DFT results

At the DFT (PBE) level, a (110)-oriented film of gold (Au) (~13 Å thick, outermost Au replaced by Pd) shows a computed band-gap energy of 0.00 eV.

According to HSE06@PBE, a (001)-oriented ordered Si<sub>0.5</sub>Ge<sub>0.5</sub> surface in C2/m, monoclinic (H-terminated 6.7 Å slab) has a computed band-gap energy of 2.20 eV. Experiment gives Si0.5Ge0.5 (alloy, amorphous) an optical gap of 1.45 eV (film, hydrogenated a-Si,Ge:H, about 50 at.% Ge, glow discharge, Tauc plot).

According to DFT (PBEsol), a (100)-oriented rutile germanium(IV) oxide surface (t<sub>film</sub> = 13.3 Å) has a computed band-gap energy of 1.88 eV. In experiments on bulk GeO2 (rutile, P42/mnm), the band gap is 4.68 eV (10 K, optical absorption).

At the DFT (PBE) level, a (010)-oriented AlCo<sub>2</sub>IrTi<sub>2</sub> surface in Amm2, orthorhombic (t<sub>film</sub> = 5.6 Å) shows a computed band-gap energy of 0.00 eV.

According to HSEsol, CdZn5TeS2Se3 in Cm has a computed band-gap energy of 1.72 eV.

At the HSE06+D3(BJ)-ATM level, MgZnSe2 in R3m shows a computed band-gap energy of 2.76 eV.

At the HSE06@PBE level, MgCdZn2S4 in P3m1 shows a computed band-gap energy of 2.74 eV.

According to DFT (PBE), Sn<sub>3</sub>Sr<sub>2</sub>BaO<sub>9</sub> in P-3m1, trigonal has a computed band-gap energy of 0.77 eV.

At the HSE06 hybrid DFT level, a (11-20)-oriented Sn<sub>3</sub>SeTe<sub>2</sub> surface in P-3m1, trigonal (t<sub>film</sub> = 4.5 Å) shows a computed band-gap energy of 1.47 eV.

At the r²SCAN+rVV10 level, a nanosheet of ordered WS<sub>0.5</sub>Se<sub>1.5</sub> in Pmn2<sub>1</sub>, orthorhombic (1 ML) shows a computed band-gap energy of 1.74 eV.

At the DFT (PBEsol) level, the (101) surface of bismuth oxyselenide (Bi<sub>2</sub>O<sub>2</sub>Se) in I4/mmm, tetragonal (t<sub>film</sub> = 7.4 Å) shows a computed band-gap energy of 1.71 eV.

At the HSE06@PBE level, a (100)-oriented AgSrSF surface in P4/nmm, tetragonal (t<sub>film</sub> = 6.1 Å) shows a computed band-gap energy of 1.62 eV.

According to RPBE, a (001)-oriented PbMg surface in C2/m, monoclinic (t<sub>film</sub> = 16.1 Å) has a computed band-gap energy of 0.00 eV.

At the DFT (PBEsol) level, a (11-20)-oriented 2H-gallium(III) antimonide surface (t<sub>film</sub> = 10.8 Å) shows a computed band-gap energy of 0.84 eV. In experiments on GaSb (P63mc), the band gap is 0.84 eV (nanostructure, monochromated valence EELS onset).

According to PBE+D3(BJ), the (11-20) surface of indium mononitride (InN) (t<sub>film</sub> = 7.2 Å) has a computed band-gap energy of 0.52 eV. As measured, bulk InN (P63mc) has a band gap of 0.7 eV (photoluminescence).

At the PBE+D3(BJ) level, Ga<sub>2</sub>S<sub>2</sub>Te in I4<sub>1</sub>md, tetragonal shows a computed band-gap energy of 2.07 eV.

At the HSEsol level, the (11-20) surface of Cd2SSe in P3m1 (4.3 Å film) shows a computed band-gap energy of 3.14 eV.

At the HSE06@PBE level, a (11-20)-oriented film of ordered Cd<sub>0.5</sub>Zn<sub>0.5</sub>O (roughly 8 angstroms thick, using the ordered phase's crystallographic axes, outermost cadmium atoms replaced by magnesium) shows a computed band-gap energy of 2.66 eV.

At the HSE06@PBE level, the (010) surface of HfZrO4 in Pc (5.0 Å film) shows a computed band-gap energy of 5.19 eV.

At the HSE06 hybrid DFT level, a nanosheet of ordered BiSbTe<sub>2.5</sub>Se<sub>0.5</sub> in Cm, monoclinic (N = 2 layers) shows a computed band-gap energy of 0.71 eV.

At the DFT (PBEsol) level, the (110) surface of diamond cubic Si in Fd-3m (13.6 Å film, hydrogen-capped) shows a computed band-gap energy of 0.82 eV. When bulk Si (Fd-3m) is measured, the band gap is 1.11 eV (300 K).

According to r²SCAN+rVV10, the (010) surface of CoAs in Pnma (5.2 Å film) has a computed band-gap energy of 0.00 eV. Measurements on bulk CoAs (Pnma) find a band gap of 0 eV (metallic, no gap).

According to DFT (PBE), ordered Hf<sub>0.5</sub>Zr<sub>0.5</sub>GeO<sub>4</sub> in Pm, monoclinic has a computed band-gap energy of 3.70 eV.

According to DFT (PBE), the (110) surface of GeSiO4 in C2221 (5.1 Å film) has a computed band-gap energy of 4.11 eV.